First-principles data

Ni3Fe3O8 [R-3m] / a Pourbaix diagram (r²SCAN+U, with tabulated energies of ions and oxides) / worst-case fractional loss of atoms except O and H by dissolution or volatilisation at pH 14 for potentials from 0.6 to 1.5 V: 25 % / volume of O-bearing solid corrosion products normalised to the parent volume where the parent is least stable in the 0.6 to 1.5 V window at pH 14: 0.8 / worst-case Pourbaix instability (pH = 14, E = 0.6 to 1.5 V): 0.06 eV per atom
Cu₃CdMn₄O₁₂ (copper cadmium manganese oxide) [No. 204] / a Pourbaix diagram (r²SCAN, with tabulated energies of ions and oxides) / worst-case fractional loss of atoms except O and H by dissolution or volatilisation at pH 14 for potentials from 0.6 to 1.5 V: 100 % / volume of O-bearing solid corrosion products normalised to the parent volume where the parent is least stable in the 0.6 to 1.5 V window at pH 14: 0.0 / worst-case Pourbaix instability (pH = 14, E = 0.6 to 1.5 V): 0.14 eV per atom